## cubic Cs₂TaBr₆ (Fm-3m)
WC results
Voigt-Reuss-Hill Poisson ratio ν_VRH: 0.258
polycrystalline longitudinal elastic wave velocity vl: 2.140 km/s
polycrystalline shear wave velocity: 1.222 km/s
θD from the mean sound velocity: 126.1 K

## cubic MgTiIrAl (F-43m)
vdW-DF-cx results
Voigt-Reuss-Hill Poisson ratio ν_VRH: 0.287
polycrystalline longitudinal elastic wave velocity vl: 5.729 km/s
polycrystalline shear wave velocity: 3.133 km/s
θD from the mean sound velocity: 421.4 K

## cubic MoCr₄In (F-43m), constrained to the MoCr₄Al lattice
r2SCAN meta-GGA results
Voigt-Reuss-Hill Poisson ratio ν_VRH: 0.321
polycrystalline longitudinal elastic wave velocity vl: 6.991 km/s
polycrystalline shear wave velocity: 3.589 km/s
θD from the mean sound velocity: 513.5 K

## layered perovskite Rb₂MnF₄
r2SCAN meta-GGA results
remark: doubtful: two programs disagree under PBEsol
Voigt-Reuss-Hill Poisson ratio ν_VRH: 0.318
polycrystalline shear wave velocity: 2.166 km/s
θD from the mean sound velocity: 277.2 K

## orthorhombic CoRuAgCu (Pmm2)
r2SCAN meta-GGA results
Voigt-Reuss-Hill Poisson ratio ν_VRH: 0.349
polycrystalline longitudinal elastic wave velocity vl: 4.888 km/s
polycrystalline shear wave velocity: 2.352 km/s
θD from the mean sound velocity: 329.4 K

## cubic Ta (Fd-3m)
BLYP results
Voigt-Reuss-Hill Poisson ratio ν_VRH: 0.371
polycrystalline longitudinal elastic wave velocity vl: 4.089 km/s
polycrystalline shear wave velocity: 1.850 km/s
θD from the mean sound velocity: 231.3 K
expt.: Ta (Im-3m): Poisson's ratio 0.35 (annealed), transverse speed of sound 2.039 km/s (300 K, Hill average of single-crystal elastic constants); Ta (bcc, Im-3m): longitudinal speed of sound 4100 m/s, Debye temperature 245 K (298 K)

## Li2CaGe (Fm-3m)
DFT (PBEsol) results
Voigt-Reuss-Hill Poisson ratio ν_VRH: 0.195
polycrystalline longitudinal elastic wave velocity vl: 5.190 km/s
polycrystalline shear wave velocity: 3.196 km/s
θD from the mean sound velocity: 404.2 K

## B2 TiRu (Pm-3m)
HISS results
Voigt-Reuss-Hill Poisson ratio ν_VRH: 0.254
polycrystalline longitudinal elastic wave velocity vl: 7.231 km/s
polycrystalline shear wave velocity: 4.155 km/s
θD from the mean sound velocity: 567.9 K

## antifluorite Li2Se (Fm-3m)
DFT (PBEsol) results
Voigt-Reuss-Hill Poisson ratio ν_VRH: 0.195
polycrystalline longitudinal elastic wave velocity vl: 4.924 km/s
polycrystalline shear wave velocity: 3.031 km/s
θD from the mean sound velocity: 383.4 K

## orthorhombic Re₅Fe (Cmmm), constrained to the Mn₅Fe lattice
r2SCAN meta-GGA results
Voigt-Reuss-Hill Poisson ratio ν_VRH: 0.321
polycrystalline longitudinal elastic wave velocity vl: 6.139 km/s
polycrystalline shear wave velocity: 3.155 km/s
θD from the mean sound velocity: 447.8 K

## cubic LaAu₅ (F-43m)
vdW-DF-C09 results
Voigt-Reuss-Hill Poisson ratio ν_VRH: 0.369
polycrystalline longitudinal elastic wave velocity vl: 3.660 km/s
polycrystalline shear wave velocity: 1.668 km/s
θD from the mean sound velocity: 207.4 K

## rock-salt GaN
DFT (PBEsol) results
Voigt-Reuss-Hill Poisson ratio ν_VRH: 0.226
polycrystalline longitudinal elastic wave velocity vl: 7.705 km/s
polycrystalline shear wave velocity: 4.582 km/s
θD from the mean sound velocity: 716.0 K
expt.: GaN (P63mc): Poisson's ratio 0.255 (isotropic average of measured elastic constants), transverse speed of sound 4.44 km/s (from the single-crystal elastic constants), Debye temperature 600 K (298 K); GaN (wurtzite, P63mc): longitudinal speed of sound 8 km/s

## cubic Ti₃HfO (Pm-3m)
DFT (PBEsol) results
Voigt-Reuss-Hill Poisson ratio ν_VRH: 0.280
polycrystalline longitudinal elastic wave velocity vl: 5.856 km/s
polycrystalline shear wave velocity: 3.239 km/s
θD from the mean sound velocity: 439.5 K

## cubic Rb₂ScRuO₆ (Fm-3m)
DFT (PBEsol) results
Voigt-Reuss-Hill Poisson ratio ν_VRH: 0.253
polycrystalline longitudinal elastic wave velocity vl: 6.851 km/s
polycrystalline shear wave velocity: 3.942 km/s
θD from the mean sound velocity: 556.0 K

## cubic Ru₃GaC (Pm-3m), constrained to the Co₃GaC lattice
SOGGA results
Voigt-Reuss-Hill Poisson ratio ν_VRH: 0.323
polycrystalline longitudinal elastic wave velocity vl: 9.296 km/s
polycrystalline shear wave velocity: 4.750 km/s
θD from the mean sound velocity: 736.8 K

## cubic PdP₂ (Pa-3), constrained to the NiP₂ lattice
r2SCAN meta-GGA results
Voigt-Reuss-Hill Poisson ratio ν_VRH: 0.322
polycrystalline longitudinal elastic wave velocity vl: 8.404 km/s
polycrystalline shear wave velocity: 4.305 km/s
θD from the mean sound velocity: 604.7 K

## cubic La₆C₂InSb (Fm-3m)
DFT (PBEsol) results
Voigt-Reuss-Hill Poisson ratio ν_VRH: 0.239
polycrystalline longitudinal elastic wave velocity vl: 4.224 km/s
polycrystalline shear wave velocity: 2.474 km/s
θD from the mean sound velocity: 271.6 K

## cubic Ba₄Al₆O₁₂Te (I-43m)
DFT (PBEsol) results
Voigt-Reuss-Hill Poisson ratio ν_VRH: 0.302
polycrystalline longitudinal elastic wave velocity vl: 5.982 km/s
polycrystalline shear wave velocity: 3.186 km/s
θD from the mean sound velocity: 396.2 K

## cubic ZrCu₄Mg (F-43m)
HSE12 results
Voigt-Reuss-Hill Poisson ratio ν_VRH: 0.292
polycrystalline longitudinal elastic wave velocity vl: 5.123 km/s
polycrystalline shear wave velocity: 2.776 km/s
θD from the mean sound velocity: 376.3 K

## cubic BeO (Fm-3m)
DFT (PBEsol) results
Voigt-Reuss-Hill Poisson ratio ν_VRH: 0.232
expt.: BeO (P63mc): Poisson's ratio 0.252 (ceramic, 99.5% pure, density 2.86 g/cm3, acoustic microscopy pulse echo)

## B4As3N (P-43m)
GFN1-xTB (tight binding) results
Voigt-Reuss-Hill Poisson ratio ν_VRH: 0.181
Vickers hardness (empirical model): 22.46 GPa
polycrystalline longitudinal elastic wave velocity vl: 8.575 km/s
polycrystalline shear wave velocity: 5.350 km/s
θD from the mean sound velocity: 782.9 K

## monoclinic Mg₅NbO₆ (C2/m)
DFT (PBEsol) results
Voigt-Reuss-Hill Poisson ratio ν_VRH: 0.271
polycrystalline longitudinal elastic wave velocity vl: 7.961 km/s
polycrystalline shear wave velocity: 4.465 km/s
θD from the mean sound velocity: 692.5 K

## rock-salt YP (Fm-3m)
DFT (PBEsol) results
Voigt-Reuss-Hill Poisson ratio ν_VRH: 0.225
polycrystalline longitudinal elastic wave velocity vl: 6.197 km/s
polycrystalline shear wave velocity: 3.692 km/s
θD from the mean sound velocity: 434.3 K

## cubic NbAgCu₄ (F-43m)
HISS results
Voigt-Reuss-Hill Poisson ratio ν_VRH: 0.297
polycrystalline longitudinal elastic wave velocity vl: 5.155 km/s
polycrystalline shear wave velocity: 2.768 km/s
θD from the mean sound velocity: 386.8 K

## SrSnS3 (Pm-3m)
r2SCAN meta-GGA results
Voigt-Reuss-Hill Poisson ratio ν_VRH: 0.279
polycrystalline longitudinal elastic wave velocity vl: 5.142 km/s
polycrystalline shear wave velocity: 2.847 km/s
θD from the mean sound velocity: 322.6 K

## cubic HfNi₄Cd (F-43m)
r2SCAN meta-GGA results
Voigt-Reuss-Hill Poisson ratio ν_VRH: 0.304
polycrystalline longitudinal elastic wave velocity vl: 5.184 km/s
polycrystalline shear wave velocity: 2.751 km/s
θD from the mean sound velocity: 387.9 K

## cubic NiP₂ (Pa-3), constrained to the PtP₂ lattice
DFT (PBEsol) results
Voigt-Reuss-Hill Poisson ratio ν_VRH: 0.106
polycrystalline longitudinal elastic wave velocity vl: 6.183 km/s
polycrystalline shear wave velocity: 4.106 km/s
θD from the mean sound velocity: 537.6 K

## cubic CsAsCl₆ (F-43m), constrained to the CsVCl₆ lattice
DFT (PBEsol) results
Voigt-Reuss-Hill Poisson ratio ν_VRH: 0.341
polycrystalline longitudinal elastic wave velocity vl: 2.019 km/s
polycrystalline shear wave velocity: 0.993 km/s
θD from the mean sound velocity: 104.9 K

## hexagonal NbAlCo (P6₃/mmc)
HSE06 hybrid DFT results
Voigt-Reuss-Hill Poisson ratio ν_VRH: 0.345
polycrystalline longitudinal elastic wave velocity vl: 6.366 km/s
polycrystalline shear wave velocity: 3.093 km/s
θD from the mean sound velocity: 430.3 K

## cubic V₃Fe (Pm-3n)
DFT (PBEsol) results
Voigt-Reuss-Hill Poisson ratio ν_VRH: 0.308
polycrystalline longitudinal elastic wave velocity vl: 7.201 km/s
polycrystalline shear wave velocity: 3.794 km/s
θD from the mean sound velocity: 550.3 K

## cubic K₂TaBr₆ (Fm-3m)
r2SCAN meta-GGA results
Voigt-Reuss-Hill Poisson ratio ν_VRH: 0.290
polycrystalline longitudinal elastic wave velocity vl: 2.430 km/s
polycrystalline shear wave velocity: 1.322 km/s
θD from the mean sound velocity: 138.3 K

## Ti7AlN2 (Fm-3m)
DFT-LDA results
Voigt-Reuss-Hill Poisson ratio ν_VRH: 0.293
polycrystalline longitudinal elastic wave velocity vl: 7.981 km/s
polycrystalline shear wave velocity: 4.315 km/s
θD from the mean sound velocity: 600.8 K